DFT results

Tersoff (force field) predicts that ordered Ge0.75Si0.25 (space group P3m1) (biaxially strained by -4.5% in the (0001) plane) has a V/N of 20 Å^3/atom.
LDA gives Sn2AsBr (space group Amm2) a V/N of 26 Å^3/atom.
PBE gives NiPd (space group P-6m2) a V/N of 13 Å^3/atom.
PET-OMat-S (machine-learned potential) gives Ag3Cu3SnSb (space group Pmm2) (at 16 gigapascals) a V/N of 15 Å^3/atom.
PBEsol predicts that VMoSiN (space group R3m) (at 1.5 gigapascals) has a V/N of 11 Å^3/atom.
PBEsol predicts that TaRuAlCo (space group Pmmm) has a V/N of 14 Å^3/atom.
SevenNet-l3i5+D3(BJ) (machine-learned potential) predicts that WMoSe4 (space group P21/m) has a V/N of 21 Å^3/atom.
PBEsol predicts that NbC (space group P63mc) has a V/N of 14 Å^3/atom. In the lab, NbC (Fm-3m) shows a volume of 11.16 Å³/atom (diffraction).
SevenNet-l3i5 (machine-learned potential) predicts that Sc3C2F (space group P-3m1) (P-3m1 ordered phase, 33% dissimilar pairs) has a V/N of 13 Å^3/atom.
LDA predicts that GdScAlN3 (space group Imm2) has a V/N of 11 Å^3/atom.
PBEsol predicts that ZrIn3 (space group Pm-3m) has a V/N of 22 Å^3/atom.
CHGNet 0.3.0+D3(BJ) (machine-learned potential) gives ordered Mo0.75W0.25Se2 (space group Pmm2) a V/N of 20 Å^3/atom.
PBE predicts that HfGe2SiO8 (space group P3) has a V/N of 20 Å^3/atom.
PBE predicts that V3Cr2Ga6 (space group Pmmn) has a V/N of 14 Å^3/atom.
PBEsol gives cubic GeTe (space group Fm-3m) a V/N of 26 Å^3/atom. In the lab, GeTe (Fm-3m) shows a volume of 26.81 Å³/atom (diffraction).
LDA gives Ga2Al2AsSb3 (space group R3m) (-2.25% uniaxial strain along [0001]) a V/N of 26 Å^3/atom.